crystal; symmetry; theory; result; experimental value
CeVO4; I41/amd; optB86b-vdW; bulk modulus K 116 GPa; bulk modulus = 112 GPa (powder, high-pressure XRD)
CoS2; Pa-3, no. 205; RPBE; unit cell dimension a 5.565 angstrom; a = 5.523 Å (pyrite)